Calculated properties

Formula & Space group & System & Functional & Remark & Volume [Å³ per atom] & measured \\
\hline
VLi$_{3}$O$_{4}$ & I$\bar{4}$2m & - & PBEsol & - & 10.5 & VLi3O4 (Pmn21): volume = 10.65 Å³/atom (diffraction) \\
MnVB6 & Cm & - & PBEsol & - & 7.4 & - \\
Co$_{5}$IrSc$_{6}$ & Cmmm & uniaxially strained by +1.5% along [001] & r2SCAN & doubtful & 15.8 & - \\
Bi$_{2}$Sr$_{4}$S & I4/mmm & - & MACE-MPA-0 (machine-learned potential) & - & 38.5 & - \\
Al$_{4}$HfC$_{5}$ & R$\bar{3}$m & - & SevenNet-l3i5 (machine-learned potential) & - & 10.3 & - \\
monoclinic VPtSe2Te2 & #8 & spins parallel & r2SCAN+D3(BJ) & - & 23.3 & - \\
InZnRh$_{4}$Sc$_{2}$ & R$\bar{3}$m & - & PET-OMat-S (machine-learned potential) & - & 16.0 & - \\
SnSiO$_{4}$ & P6$_{3}$ & - & r2SCAN & - & 19.2 & - \\